{"compound": "hexagonal ZrO", "space_group": "P-62m", "system": "+1.6% uniaxial strain along [1-100], other dimensions held", "method": "PBEsol", "remark": "without LO-TO splitting", "maximum zone-center phonon frequency (no LO-TO splitting) [cm-1]": 516}
{"compound": "VW", "space_group": "Fd-3m", "method": "r2SCAN", "remark": "without LO-TO splitting", "maximum zone-center phonon frequency (no LO-TO splitting) [cm-1]": 293}
{"compound": "cubic CrRu2Zn", "space_group": "#225", "system": "at 10 GPa", "method": "PBEsol", "remark": "without LO-TO splitting", "maximum zone-center phonon frequency (no LO-TO splitting) [cm-1]": 263}
{"compound": "rhombohedral potassium niobate", "system": "-0.5% biaxial strain in the (10-10) plane", "method": "PBEsol", "remark": "without LO-TO splitting", "maximum zone-center phonon frequency (no LO-TO splitting) [cm-1]": 574, "measured": "unstrained KNbO3 (R3m): highest zone-centre phonon = 600 cm⁻¹ (A1(TO) frequency)"}